Calculated properties

Formula, Space group, System, Theory, Remark, Result, lab value
Na3Sr2NbO6, Fddd, -, DFT (r2SCAN), -, magnetization M 0.00 Bohr magnetons per atom, -
Sc2WOs3, P-3m1, -, DFT (r2SCAN), -, mass per unit volume 14.76 g cm⁻³; energy relative to competing phases -7 meV atom⁻¹; energy of cohesion 7.12 eV per atom; DOS at the Fermi level 0.16 per eV per atom, -
Sr4LaBiSe4, I4/m, -, hybrid DFT (HSE06), -, calculated bandgap 1.25 eV, -
VO(AsO4)·3H2O, P-4, -, r²SCAN+rVV10, -, ΔEf -1.41 eV per atom, -
Cs2Te, Pnma, -, hybrid DFT (HSE06), -, calculated bandgap 2.65 eV, band gap 3.2 eV (p-type)
LiTbSe2, R-3m, (10-17) surface, DFT (r2SCAN), -, E_surf 0.43 J/m^2, -
chalcopyrite BeSiN2, -, -, DFT (r2SCAN), -, EST(h⁺) 0.14 eV; energy of the self-trapped hole level above the valence band maximum 1.08 eV, -
NaNi2Si2, I4/mmm, "(105) surface, no spin", DFT (r2SCAN), -, work function 3.56 eV, -
MoTe2O7, P-1, -, r²SCAN+rVV10, -, cell volume per atom 13.9 Å³ per atom, MoTe2O7 (P21/c): volume 14.51 Å³/atom (diffraction)
SrGe3, R-3m, -, r²SCAN+rVV10, -, average surface energy γ_avg of the Wulff particle 0.69 J/m^2; dominant facet family's share of the equilibrium crystal shape (ECS) area 78 %; particle flatness (Wulff model) 1; elongation of the crystal's equilibrium form 1.06; equilibrium crystal shape (ECS) sphericity Ψ 0.88; energy of formation for a particle 5 nanometres in size -0.264 eV per atom, -
Cd6Te5S(010) slab, Cm, -, r²SCAN+rVV10, -, E_surf 0.37 J/m^2, -
NbTe2I2, P-1, -, r²SCAN+rVV10, -, cell volume per atom 33.5 Å³ per atom, -
Pt3In3Sn4, Im-3m, -, DFT (r2SCAN), -, G-modulus 33 GPa; modulus of elasticity 90 GPa, -
Ti4N5(001) slab, I4/m, -, DFT (r2SCAN), "on (001), with the saddle 0.10 eV below the gas", activation barrier Ea for dissociative adsorption of NH3(g) calculated with the r2SCAN functional 0.00 eV, -
CsLi3Ba4As3(0001) slab, P3m1, -, r²SCAN+rVV10, -, E_surf 0.15 J/m^2, -
EuB2O4, Pccn, -, "r²SCAN, without spin-orbit coupling, over all directions", -, effective mass of electrons 0.67 m0, -